In5Ag in Cmmm, no. 65 by r²SCAN → longest distance from Ag to its first shell of neighbours 3.221 Å
InHf3N2 in P6_3/mmc, no. 194, external pressure of 16 GPa by r²SCAN → calculated band gap 0.00 eV
ZrMo2Se8 in C2/m by rev-vdW-DF2 → calculated band gap 0.00 eV
LaRhH6 in R-3m by MACE-MPA-0 (machine-learned potential) → energy of formation -0.51 eV per atom
SnPt6Co in P4/mmm, no. 123, (001) biaxial strain, ε = +2% by WC → density of states within about 0.2 eV of the Fermi level 1.122 states/eV per atom, spin polarisation near the Fermi level -36.49 %, largest spin moment on one atom 2.208 μB
iron indium sulfide in I-4, no. 82, (110) biaxial strain, ε = -1% by vdW-DF2 → calculated band gap 0.00 eV [experiment: unstrained FeIn2S4 (alloy, Fd-3m): band gap 1.46 eV (20 K, optical transmission)]
W3Ta5 in P4/mmm, no. 123 by LAK → density of states within about 0.2 eV of the Fermi level 0.864 states/eV per atom
Sr2BiSbO2Te3 in Cm by HSE → calculated smallest direct gap 1.347 eV
Hf3P4 in C2/m, no. 12 by r²SCAN → density of states within about 0.2 eV of the Fermi level 0.157 states/eV per atom
Ti3TeSe in Cmcm, no. 63 by DFT-LDA (remark: doubtful) → density of states within about 0.2 eV of the Fermi level 0.699 states/eV per atom
Al4GaN2As3 in I-4m2, no. 119 by GGA-PBEsol → lowest optical phonon at the zone centre (negative if imaginary) 61.38 cm⁻¹
CuCo3Se4S4 in C2/m, no. 12 by GGA-PBEsol → density of states within about 0.4 eV of the Fermi level 0.543 states/eV per atom